We ran GGA-PBEsol on Pb2Os3La (P6/mmm, #191) (at 3 GPa) and found that its D(E) averaged from about 0.2 eV below to about 0.2 eV above EF is 1.282 states/eV per atom.
When Zn3LuPAs2 (P-6m2, #187) (-0.5% uniaxial strain along [0001]) is calculated with PBE0@PBE, the computed energy band gap is 2.25 eV.
We ran GGA-PBEsol on NiPd2RuGe2 (P-4m2, #115) and found that its formation energy from the elements is -0.33 eV/atom.
When PbSn3SeS3 (Immm, #71) is calculated with r²SCAN, the volume is 25.7 Å³ per atom.
When Zr2Sr2O5Te (I422, #97) (at 2 GPa) is calculated with GGA-PBEsol, the calculated density is 5.733 g/cm³.
We ran HSE06@PBE on Zn3SSe2 (P3m1, #156) and found that its computed energy band gap is 2.49 eV.
We ran PET-OMat-S (machine-learned potential) on Re2MoTi (Fm-3m, #225) (-3% biaxial strain in the (110) plane, other dimensions held) (remark: without LO-TO splitting) and found that its highest phonon wavenumber at q = 0 (without LO–TO splitting) is 314 cm⁻¹.
When ordered CuIn0.5Ga0.5O2 (P2/m, #10) is calculated with MACE-MPA-0 (machine-learned potential), the Hill-averaged shear modulus GH is 46.07 GPa, the VRH-averaged elastic modulus E is 123.5 GPa, the isotropic Poisson ratio (VRH) is 0.340, the aggregate compressional wave velocity VP is 5.609 km s⁻¹, the shear sound speed (polycrystalline) is 2.761 km s⁻¹ and the elastic Debye temperature θD is 393.5 K.
When ordered HgS0.5Se0.5 (P3m1, #156) (-2.25% biaxial strain in the (0001) plane) is calculated with GGA-PBE, the lowest zone-center optical phonon frequency (negative if imaginary) is 21.14 cm⁻¹.
When CuAuSb (Pmm2, #25) (-1% biaxial strain in the (001) plane) is calculated with PBEsol+D3(BJ), the D(E) averaged from about 0.2 eV below to about 0.2 eV above EF is 0.371 states/eV per atom.
When RbNiCl3 (P63/mmc) (-2.25% biaxial strain in the (0001) plane) is calculated with GGA-PBE, the lowest zone-center optical phonon frequency (negative if imaginary) is 35.58 cm⁻¹.
We ran LDA on ReWS2Se2 (P-6m2, #187) (at 4 GPa) and found that its highest spin moment of any atom is 0.000 μB and its spin polarisation in the vicinity of the Fermi level is 1.15 %.
We ran LDA on Ga8As7P (P3m1) (-2.4% biaxial strain in the (0001) plane) and found that its energy relative to the unstrained structure is 15.35 meV atom⁻¹ and its average in-plane normal stress (+ tensile, − compressive) is -4.782 GPa.
When 2H-SiC (P63mc, #186) is calculated with WC (remark: without LO-TO splitting), the highest phonon wavenumber at q = 0 (without LO–TO splitting) is 824 cm⁻¹. As measured, SiC (3-layer polytype, F-43m) has a highest zone-centre phonon of 795 cm⁻¹ (Raman).
When AlGaInN3 (Cm, #8) is calculated with GGA-PBEsol, the Hill-averaged shear modulus GH is 88.58 GPa, the VRH-averaged elastic modulus E is 226.9 GPa, the isotropic Poisson ratio (VRH) is 0.281, the theoretical Vickers hardness (Hv, empirical model) is 13.38 GPa and the aggregate compressional wave velocity VP is 7.127 km s⁻¹.
We ran r2SCAN+D3(BJ) on BiTeCl (P63mc, #186) (+1.5% uniaxial strain along [0001], other dimensions held) and found that its harmonic average of the effective mass of holes over crystal directions is 0.842 m₀, its energy relative to the unstrained structure is 0.519 meV atom⁻¹ and its σ (uniaxial, tension positive) is 0.326 GPa.
We ran GGA-PBE on ordered In0.5Al0.5As0.5Sb0.5 (R3m, #160) (on the lattice of GaAlAsSb) and found that its lowest zone-center optical phonon frequency (negative if imaginary) is 25.06 cm⁻¹.
When In2TeS (R-3m) is calculated with PW91, the D(E) averaged from about 0.2 eV below to about 0.2 eV above EF is 0.485 states/eV per atom and the mean Fermi velocity ⟨vF⟩ is 7.254 10⁵ m/s.
We ran HSEsol on cubic TiCaO3 (Pm-3m, #221) (+2% biaxial strain in the (001) plane) and found that its computed energy band gap is 3.18 eV. Measurements on unstrained TiCaO3 (perovskite) find a band gap of 3.5 eV (approximate value).
We ran PBE+D3(BJ) on ordered SnS0.5Se1.5 (P2/m, #10) (+3.6% biaxial strain in the (001) plane) and found that its maximum first-shell Se–neighbour separation r_max is 2.761 angstrom and its strain perpendicular to the (001) plane is -4.613 %.
When Ta4BC (I422, #97) is calculated with GGA-PBE, the volume is 13.4 Å³ per atom.
We ran r2SCAN+D3(BJ) on H12CuPbN2O6 (P-1, #2) and found that its highest spin moment of any atom is 0.639 μB.
We ran GGA-PBEsol on SiAl2 (P-3m1, #164) (on the lattice of GaAl2) (remark: doubtful: the k-mesh, or the interpolation on it, may be too coarse) and found that its D(E) averaged from about 0.2 eV below to about 0.2 eV above EF is 0.444 states/eV per atom.
When In4AsN3 (P-43m) (+2.25% uniaxial strain along [111]) is calculated with GGA-PBE, the cell length a is 5.345 angstrom, the calculated density is 6.268 g/cm³, the average nearest-neighbour interatomic distance is 2.280 angstrom, the distance from nitrogen to the closest atom in its first coordination shell is 2.239 angstrom, the maximum first-shell N–neighbour separation r_max is 2.265 angstrom and the ⟨ε⊥⟩ is -0.584 %.
When Mo3W2HfN6 (P-3m1, #164) (at 4 GPa) is calculated with GGA-PBEsol, the volume is 10.0 Å³ per atom.
We ran GGA-PBEsol on YLuSi2O7 (C2) (+1% uniaxial strain along [001]) and found that its computed energy band gap is 4.86 eV.
When a two-dimensional (2D) nanosheet of ordered Cd0.5Zn0.5F2 (+3.6% uniaxial strain along a shortest lattice vector, other dimensions held) is calculated with PBE+SOC, the EA is 4.64 eV.
When IrMn3N (Pm-3m, #221) is calculated with GGA-PBEsol (remark: doubtful), the cell length a is 3.713 angstrom, the calculated density is 12.04 g/cm³, the average nearest-neighbour interatomic distance is 2.010 angstrom, the distance from manganese to the closest atom in its first coordination shell is 1.856 angstrom and the maximum first-shell Mn–neighbour separation r_max is 1.856 angstrom. In experiments on it, a = 3.913 Å (cubic antiperovskite).
When SnSiGe8C2 (Cm) (+1.6% biaxial strain in the (010) plane) is calculated with GGA-PBE, the D(E) averaged from about 0.4 eV below to about 0.4 eV above EF is 0.106 states/eV per atom.
When ordered Sn0.25Si0.75C (P-43m, #215) is calculated with GGA-PBE, the effective mass of electrons is 0.57 m₀.
We ran WC on SnCo (Pm-3m, #221) and found that its volume is 15.0 Å³ per atom.
We ran GGA-PBEsol on a sheet of TaMoSe4 (-2% uniaxial strain in its plane, at right angles to a shortest lattice vector) and found that its D(E) averaged from about 0.2 eV below to about 0.2 eV above EF is 0.654 states/eV per atom, its energy relative to the unstrained structure is 4.494 meV atom⁻¹ and its σ2D (uniaxial, tensile positive) is -2.021 N/m.